Computed values

Mn3Co5RuBi3 in Imm2; PBEsol; calculated band gap 0.00 eV
HfMn2Cu2Zn in Imm2; PBEsol; bulk modulus 177 GPa
AgInCl4 in I-4, at 3 GPa; HSE06; calculated smallest direct gap 3.837 eV
ZrPtZn₂ in F-43m; HSE06; calculated band gap 0.00 eV
AgAlS2 in P3m1, +0.75% biaxial strain in the (11-20) plane; PBEsol; lattice constant a 3.510 Å; lattice constant c 6.803 Å; density 4.583 g/cm³; mean distance to the nearest neighbour 2.400 Å; shortest distance from Ag to its first shell of neighbours 2.403 Å; longest distance from Ag to its first shell of neighbours 2.674 Å; vs lab value: unstrained AgAlS2 (chalcopyrite, I-42d): density = 3.94 g/cm³; unstrained AgAlS2 (P3m1): a = 3.5, c = 6.84 Å (diffraction)
Pd₆Cu₂AgZn₃ in P-1; SG4; volume 14.0 Å³ per atom
AlScGe2O7 in C2; r2SCAN; formation energy -2.59 eV per atom
Ag₂TeI₄ in I4/m, +0.8% (100) biaxial strain; MACE-MPA-0 (machine-learned potential); volume 40.9 Å³ per atom
CdTe, +2% axial strain in the [001] direction; r2SCAN; energy relative to the unstrained cell 0.980 meV/atom; uniaxial stress, positive in tension 0.503 GPa
Ti₂ZnGe in I4/mmm; HSE12; density of states within about 0.2 eV of the Fermi level 0.403 states/eV per atom; mean Fermi velocity 5.699 10⁵ m/s
Hf3N2 in C2/m; rVV10; volume 14.3 Å³ per atom
ZnInGaSe₃Te in P1; r²SCAN+D4; electron effective mass 0.16 electron masses
CaCoOS in Cmc2₁, [010]–[100] shear strain: +4.5%; PBEsol; magnetic moment 0.00 μB per atom
Mn2Ru4Al3In3 in I4/mmm; HISS; volume 15.7 Å³ per atom
CrB-type TaB, [100]–[010] shear strain: +4.5%; rev-vdW-DF2 (remark: without LO-TO splitting); highest zone-center phonon 589 cm⁻¹
SnZrCl₆ in R-3; PET-MAD-S 1.6 (machine-learned potential); shear modulus (Hill average) 11.40 GPa; Young's modulus (Hill average) 28.28 GPa; elastic constant C11 31.45 GPa; elastic constant C12 7.76 GPa; elastic constant C13 13.52 GPa; elastic constant C33 31.91 GPa